Simulation summary

## SrMnF6 (P312), on the lattice of CaMnF6
PBEsol results
net magnetic moment μ: 0.38 Bohr magnetons per atom

## NaAc2FeSe6 (Fm-3m)
PBEsol results
net magnetic moment μ: 0.24 Bohr magnetons per atom

## ferberite (FeWO4) (P2/c)
PBEsol results
net magnetic moment μ: 0.67 Bohr magnetons per atom

## B20 MnSi
OFR2 results
net magnetic moment μ: 0.50 Bohr magnetons per atom
experiment: saturation moment per atom = 0.2 μB (magnetization measurement)

## Mg2Mn2S3Se (Cm), +2% uniaxial deformation along [001]
M06-2X results
net magnetic moment μ: 0.00 Bohr magnetons per atom

## Tl2LiMnH6 (P-3m1), lattice fixed to that of Cs2LiMnH6
MS-B86bl results
net magnetic moment μ: 0.20 Bohr magnetons per atom

## FeCo5Li2 (I4/mmm), -2.4% uniaxial deformation along [100]
r2SCAN results
net magnetic moment μ: 1.36 Bohr magnetons per atom

## CeCu2Pb2 (I4/mmm)
r2SCAN results
net magnetic moment μ: 0.21 Bohr magnetons per atom

## HoTeH (P-6m2)
LDA results
remark: not the ground state
net magnetic moment μ: 1.31 Bohr magnetons per atom

## UFeGa5 (P4/mmm)
PBEsol+SOC results
net magnetic moment μ: 0.00 Bohr magnetons per atom

## fct CoPt
PBEsol+SOC results
net magnetic moment μ: 1.06 Bohr magnetons per atom
experiment: net moment = 1.2 μB/atom

## Fe4SnC2Se (P-6m2)
WC results
net magnetic moment μ: 0.57 Bohr magnetons per atom

## MnCr2SiSe6 (R3)
PBEsol results
net magnetic moment μ: 0.93 Bohr magnetons per atom

## CoAgRu6 (P2/m)
LDA (VWN) results
net magnetic moment μ: 0.16 Bohr magnetons per atom

## Mg6MnAs2 (P-62m), P-62m order with 50% unlike pairs
PBEsol results
net magnetic moment μ: 0.40 Bohr magnetons per atom

## EuSe2 (P4/nmm)
WC results
net magnetic moment μ: 2.11 Bohr magnetons per atom
experiment: EuSe2 (tetragonal, I4/mcm): saturation moment per atom = 2.333 μB (single crystal, in a saturating field, 2 K, isothermal magnetisation)

## Mn6CAs2 (P-31m), at 10 GPa
r2SCAN results
remark: doubtful
net magnetic moment μ: 2.08 Bohr magnetons per atom

## LuCoGaO4 (Cm), at a pressure of 12 GPa
r2SCAN results
net magnetic moment μ: 0.00 Bohr magnetons per atom

## Ca2NiN2 (I4/mmm)
mBEEF results
net magnetic moment μ: 0.00 Bohr magnetons per atom

## PuIr3B2 (P6/mmm), (0001) in-plane biaxial strain of +2.4%
r2SCAN results
net magnetic moment μ: 0.89 Bohr magnetons per atom

## LaCeMn2Al6 (Fm-3m)
WC results
net magnetic moment μ: 0.00 Bohr magnetons per atom

## MnIrCoSn (F-43m)
PBEsol+SOC results
net magnetic moment μ: 1.25 Bohr magnetons per atom

## TbTe (Fm-3m), +1% biaxial strain in the (110) plane
HSE06 results
net magnetic moment μ: 3.12 Bohr magnetons per atom

## V2Ni5Pd5 (Pmmm), lattice fixed to that of Nb2Ni5Pd5
LDA results
net magnetic moment μ: 0.02 Bohr magnetons per atom

## Ti2FePt9 (P4/mmm)
optPBE-vdW results
remark: not the ground state
net magnetic moment μ: 0.40 Bohr magnetons per atom

## Co2Ag3Ru3 (Amm2)
SCAN+rVV10 results
net magnetic moment μ: 0.72 Bohr magnetons per atom

## L12 TiCo3, (110) in-plane biaxial strain of +3%
PBEsol results
net magnetic moment μ: 0.69 Bohr magnetons per atom

## Zn3PrBi2 (P-3m1), (0001) in-plane biaxial strain of +2.4%
PBEsol+SOC results
net magnetic moment μ: 0.41 Bohr magnetons per atom

## MnCu2 (P21/m)
r2SCAN results
net magnetic moment μ: 0.00 Bohr magnetons per atom

## NdBi2O4Cl (P4/mmm)
PBEsol results
net magnetic moment μ: 0.36 Bohr magnetons per atom

## GdGa2 (P6/mmm)
PBEsol+SOC results
net magnetic moment μ: 2.37 Bohr magnetons per atom

## C14H8Fe2N6O4S4 (P-1), at a pressure of 4 GPa
rVV10 results
net magnetic moment μ: 0.05 Bohr magnetons per atom